{"formula": "In2GaAs2Sb", "sg": "I-4m2, No. 119", "case": "point defect Cd_{In}, 1 in 10", "xc": "r²SCAN", "unit cell dimension a [Å]": 4.277, "length of lattice vector c [Å]": 18.67, "avg. dopant–NN distance (4 neighbors) [Å]": 2.703, "atomic volume change ΔΩ/Ω0 [%]": -0.508}
{"formula": "LaPdIn2 intermetallic", "sg": "Cmcm, No. 63", "case": "(001) face, 18.7 Å film", "xc": "GGA-PBEsol", "γ_surf [J/m^2]": 1.1}
{"formula": "AuCuSn3 intermetallic", "sg": "P-1, No. 2", "case": "point defect V_{Sn}^0 (5-fold site), 30-atom cell, from the pure elements", "xc": "r²SCAN", "remark": "doubtful: it includes the strain energy of another functional's geometry", "E_form [eV]": 0.1}
{"formula": "KNbP2O8", "sg": "C2/c", "case": "Ge substituting for P, 1 in 8", "xc": "r2SCAN+D3(BJ)", "total spin magnetic moment of the cell [Bohr magnetons]": 1, "highest spin magnetic moment among all atomic sites [Bohr magnetons]": 0.663}
{"formula": "Cd2MgHg3Zn2S8", "sg": "C2, No. 5", "xc": "GGA-PBEsol", "theoretical electronic band gap [eV]": 0.7}
{"formula": "cesium sodium copper sulfide (CsNa2CuS2)", "sg": "I4/mmm, No. 139", "xc": "OFR2", "me* [m_e]": 0.36}
{"formula": "Mg5In intermetallic", "sg": "Cmmm, No. 65", "case": "point defect In_{Mg}^0 (site 3 of 3), 36-atom cell, In-rich", "xc": "LDA", "remark": "doubtful: it includes the strain energy of another functional's geometry", "E_form [eV]": -0.3}
{"formula": "Ir3Co intermetallic", "sg": "P-6m2, No. 187", "case": "(11-20) face, 4.0 Å film", "xc": "r²SCAN", "remark": "doubtful", "γ_surf [J/m^2]": 2.9}
{"formula": "gold indium antimonide (AuInSb)", "sg": "P3m1, No. 156", "case": "point defect V_{Au}^0, 27-atom cell", "xc": "r2SCAN+SOC", "N(E) within ~0.4 eV of EF [states/eV per atom]": 0.488}
{"formula": "iron aluminum boride (FeAl2B2)", "sg": "P4/mbm, No. 127", "xc": "PBEsol+DMFT", "long-time d-shell moment in the paramagnet (maximum over sites) [Bohr magnetons]": 0.252, "maximum equal-time d-shell moment [Bohr magnetons]": 1.636}
{"formula": "Li2CO3", "sg": "P63/mmc", "xc": "SevenNet-l3i5+D3(BJ) (machine-learned potential)", "formation energy per atom [eV/atom]": -1.8, "experiment": "Li2CO3 (C2/c): formation enthalpy = -1200 kJ/mol (thermochemical compilation)"}
{"formula": "Sc2NbPt9 intermetallic", "sg": "P4/mmm, No. 123", "case": "point defect Hf_{Sc}, 1 in 4", "xc": "GGA-PBEsol", "unit cell dimension a [Å]": 3.958, "length of lattice vector c [Å]": 11.88, "avg. dopant–NN distance (12 neighbors) [Å]": 2.812, "atomic volume change ΔΩ/Ω0 [%]": 0.459}
{"formula": "Ta12Ag2Ir13 intermetallic", "sg": "Cm, No. 8", "case": "close pair", "xc": "GGA-PBEsol", "N(E) within ~0.4 eV of EF [states/eV per atom]": 0.704}
{"formula": "copper tin sulfide (Cu2SnS3)", "sg": "Cmc21, No. 36", "case": "(100) face, 5.7 Å film", "xc": "r²SCAN", "avg. NN distance rNN [Å]": 2.251, "separation of the film's two opposite outermost atomic planes [Å]": 4.152, "shortest interatomic contact [Å]": 2.215}
{"formula": "lanthanum aluminum tungsten oxide (LaAlWO6)", "sg": "P312, No. 149", "xc": "SCAN+rVV10", "remark": "doubtful: it includes the strain energy of another functional's geometry", "formation energy per atom [eV/atom]": -3.2}
{"formula": "silver nickel sulfide (AgNiS2)", "sg": "P63/mmc, No. 194", "case": "(11-20) face, 5.0 Å film", "xc": "HSE", "N(E) within ~0.2 eV of EF [states/eV per atom]": 0.215}
{"formula": "BaSiF6", "sg": "Fm-3m", "xc": "r²SCAN", "unit cell dimension a [Å]": 8.567}
{"formula": "hafnium titanium tin sulfide (HfTiSnS6)", "sg": "R3, No. 146", "case": "atomically thin sheet, 1 layer", "xc": "rVV10", "avg. NN distance rNN [Å]": 2.486, "vertical distance between the top and bottom atoms [Å]": 2.910, "unit cell dimension a [Å]": 6.288}
{"formula": "Y8GeTe3Se3", "sg": "R-3m, No. 166", "case": "point defect I_{Te}, 1 in 6", "xc": "GGA-PBEsol", "substitutional energy [eV]": 0.8}
{"formula": "Hf2Mn3Ge", "sg": "P63/mmc", "xc": "SOGGA", "remark": "doubtful: it includes the strain energy of another functional's geometry", "formation energy per atom [eV/atom]": -0.5}
{"formula": "scandium hafnium phosphide (ScHfP2)", "sg": "R-3m, No. 166", "xc": "SevenNet-l3i5 (machine-learned potential)", "V/N [Å³/atom]": 18}
{"formula": "silver tin selenide (AgSn2Se3)", "sg": "Immm, No. 71", "case": "(010) face, 5.7 Å film", "xc": "GGA-PBEsol", "γ_surf [J/m^2]": 0.2}
{"formula": "tantalum tungsten molybdenum sulfide (TaW2MoS8)", "sg": "Cm, No. 8", "case": "point defect P_{S} (site 1 of 8), 1 in 32", "xc": "MACE-MPA-0 (machine-learned potential)", "remark": "doubtful: it includes the strain energy of another functional's geometry", "substitutional energy [eV]": 1.4}
{"formula": "RbCaCO3F", "sg": "P-6m2, No. 187", "case": "(11-20) face, 5.1 Å film", "xc": "GAM", "remark": "doubtful: it includes the strain energy of another functional's geometry", "γ_surf [J/m^2]": 0.4}